| crystal | space group | case | functional | theoretical band gap [eV] | experiment |
|---|---|---|---|---|---|
| Ge2SiN4 | Cc | -1.5% biaxial strain in the (100) plane | PBEsol | 2.65 | - |
| Cr2Mo4CN5 | No. 156 | (0001) plane strained biaxially by -2.4% | PBEsol | 0.00 | - |
| L12 PdFe3 | - | - | WC | 0.00 | - |
| Mo3InTe3 | P63/m | +3% biaxial strain in the (0001) plane, other dimensions held | r2SCAN | 0.00 | unstrained Mo3InTe3 (P63/m): band gap 0 eV (a metal, no gap) |
| PtMn3F8 | No. 111 | - | PBEsol | 0.21 | - |
| HgSO4 | No. 216 | - | PBE | 1.41 | HgSO4 (Pmn21): band gap 4.13 eV (298 K, UV-Vis-NIR transmittance) |
| TiBi2PbO6 | No. 146 | - | LDA | 2.03 | - |
| LiNaCl2 | No. 123 | (001) plane strained biaxially by -1.5% | WC | 5.46 | - |
| Hg2Zn6S7Se | P3m1 | -2% biaxial strain in the (11-20) plane | HSE06@PBE | 1.74 | - |
| L10 FePd | - | magnetic ordering: ferromagnetic | SCAN | 0.00 | - |
| AlGaSc2O6 | No. 146 | +3% biaxial strain in (0001), no Poisson relaxation | HSEsol | 5.96 | - |
| MgI2 | No. 166 | - | GW (G0W0 from PBE) | 4.87 | - |
| HfSrO3 | No. 221 | lattice parameters set to SrRuO3 values | PBE | 3.98 | unstrained HfSrO3 (cubic perovskite, Pm-3m): band gap 6.1 eV |
| AlGaN2 | No. 31 | pressure: 4 GPa | GW (G0W0 from PBEsol) | 4.56 | - |
| β-VLi3O4 | - | +1.6% [010] uniaxial strain, lateral dimensions fixed | r²SCANh | 5.15 | unstrained VLi3O4 (Pmn21): optical gap 3.87 eV (single crystal, UV-visible transmission edge) |
| VTa3O10 | No. 6 | pressure: 2.5 GPa | HSE06 | 2.94 | - |
| VTaO5 | No. 12 | - | HSE03 | 2.60 | - |
| CoLi2Cl4 | No. 65 | uniaxial [100] strain of +1.6% | r2SCAN | 0.00 | - |
| HgCdTe2 | No. 156 | P3m1 ordered phase, 12% dissimilar pairs | SCAN | 0.00 | - |
| alpha-Li3N | - | - | GW (G0W0 from PBE) | 1.79 | band gap 2.18 eV (hexagonal alpha-Li3N, single crystal, optical measurement) |
| BaCoF4 | Cmc21 | +1% biaxial strain in the (001) plane | PBEsol | 0.17 | - |
| Ag7Au | No. 25 | - | PBE | 0.00 | - |
| ScAl3O6 | R3 | - | HSE06 | 7.19 | - |
| GaSb | - | - | PBE0 | 1.77 | band gap 0.75 eV (zincblende, 300 K, direct) |
| ZrHfSe4 | No. 164 | under +2.4% shear between [1-100] and [11-20] | PBE0@PBE | 1.50 | - |
| Au4CeSi2 | No. 65 | (100) plane strained biaxially by +3% | PW91 | 0.00 | - |
| Al3B5N8 | No. 25 | pressure: 4 GPa | r²SCAN+rVV10 | 2.88 | - |
| Gd3La3Ga2O10 | Fmm2 | - | PBEsol | 0.53 | - |
| SnTi2O6 | No. 21 | - | PBEsol0 | 5.80 | - |
| PbGe4 | No. 119 | - | r2SCAN | 0.00 | - |
| SnGeSSe | No. 31 | - | RPBE | 0.80 | - |
| SnO | - | sheet | MS2 | 3.22 | - |